wurtzite AlP (space group P63mc)
functional: DFT (PBEsol)
atomic volume: 20.5 Å^3/atom

tetragonal ordered MnFe2Mg0.5Zn0.5N (space group No. 139)
functional: HSEsol
atomic volume: 11.7 Å^3/atom

Zr2S3 (space group C2/m)
functional: r2SCAN meta-GGA
atomic volume: 20.5 Å^3/atom

rhombohedral Pt3PdS8 (space group No. 166)
functional: HSE06+D3
atomic volume: 19.7 Å^3/atom

tetragonal TiVO4 (space group No. 109)
functional: PET-OMat-S (machine-learned potential)
atomic volume: 10.5 Å^3/atom

tetragonal CoPt2 (space group No. 139)
functional: r2SCAN meta-GGA
atomic volume: 14.0 Å^3/atom

orthorhombic Sc3Se2S (space group No. 71)
functional: DFT (PBEsol)
atomic volume: 18.8 Å^3/atom

pyrite-type PbO2
functional: r2SCAN meta-GGA
atomic volume: 12.9 Å^3/atom
experimental value: PbO2 (P42/mnm): volume 13.88 Å³/atom (diffraction)

monoclinic AgCuAlGaSe4 (space group No. 6)
functional: PET-MAD-S 1.6 (machine-learned potential)
atomic volume: 23.2 Å^3/atom

monoclinic Y2CuAgSe4 (space group No. 6)
functional: MACE-MPA-0 (machine-learned potential)
atomic volume: 25.3 Å^3/atom

Rb2LaInO4 (space group P2/m)
functional: MACE-MPA-0 (machine-learned potential)
atomic volume: 18.3 Å^3/atom

monoclinic MnBiS2 (space group No. 12)
functional: r2SCAN meta-GGA
remark: doubtful
atomic volume: 22.4 Å^3/atom

orthorhombic ZnSe (space group No. 59)
functional: DFT (PBEsol)
atomic volume: 24.4 Å^3/atom
experimental value: ZnSe (F-43m): volume 22.55 Å³/atom (diffraction)

triclinic Li2IrI3Br3 (space group No. 1)
functional: vdW-DF2
atomic volume: 31.1 Å^3/atom

Ta2Mn3Ni (space group R-3m)
functional: HSE12
atomic volume: 12.8 Å^3/atom

tetragonal LiAg2Cl3 (space group No. 139)
functional: DFT (PBEsol)
atomic volume: 19.4 Å^3/atom

Be2ZnCdSi4P8 (space group C2)
functional: PET-OMat-S (machine-learned potential)
atomic volume: 18.8 Å^3/atom

rhombohedral Ca3Ag7Zn2 (space group No. 166)
functional: MACE-MPA-0 (machine-learned potential)
atomic volume: 21.6 Å^3/atom

orthorhombic Ba3Mg6Pt3Ag2Au (space group No. 42)
functional: r2SCAN meta-GGA
atomic volume: 24.3 Å^3/atom

trigonal ordered Na0.5Li0.5BeAs (space group No. 164)
functional: PET-OMAD-S+D3(BJ) (machine-learned potential)
atomic volume: 15.7 Å^3/atom

orthorhombic Sc2SiSe (space group No. 63)
functional: r2SCAN+SOC
atomic volume: 19.2 Å^3/atom

Ca5Zn4Ga (space group P4/mmm)
functional: r2SCAN meta-GGA
atomic volume: 24.4 Å^3/atom

ZrTi6Si4 (space group R-3m)
functional: DFT (PBEsol)
atomic volume: 15.5 Å^3/atom

Ba2Cu2O3 (space group C2/m)
functional: HSE06 hybrid DFT
atomic volume: 21.3 Å^3/atom

Cu4Zn2Ge2S4TeSe3 (space group P1)
functional: HSE06 hybrid DFT
atomic volume: 21.0 Å^3/atom

rhombohedral NbSe2H (space group No. 160)
functional: rVV10
atomic volume: 17.4 Å^3/atom

monoclinic Pt4Au (space group No. 12)
functional: HSE06 hybrid DFT
atomic volume: 15.6 Å^3/atom

monoclinic Mn5Fe7Co2Ge2 (space group No. 6)
functional: MACE-MPA-0 (machine-learned potential)
atomic volume: 11.8 Å^3/atom

In3GaAl2As6 (space group Cm)
functional: PET-OMAD-S (machine-learned potential)
atomic volume: 25.4 Å^3/atom

tetragonal ordered HfTa0.75Nb0.25N (space group No. 107)
functional: HSE06 hybrid DFT
atomic volume: 14.1 Å^3/atom

monoclinic Na5AuCl4 (space group No. 12)
functional: HSE06 hybrid DFT
atomic volume: 23.7 Å^3/atom

orthorhombic MgPbGeSnSe4 (space group No. 74)
functional: DFT (PBEsol)
atomic volume: 24.4 Å^3/atom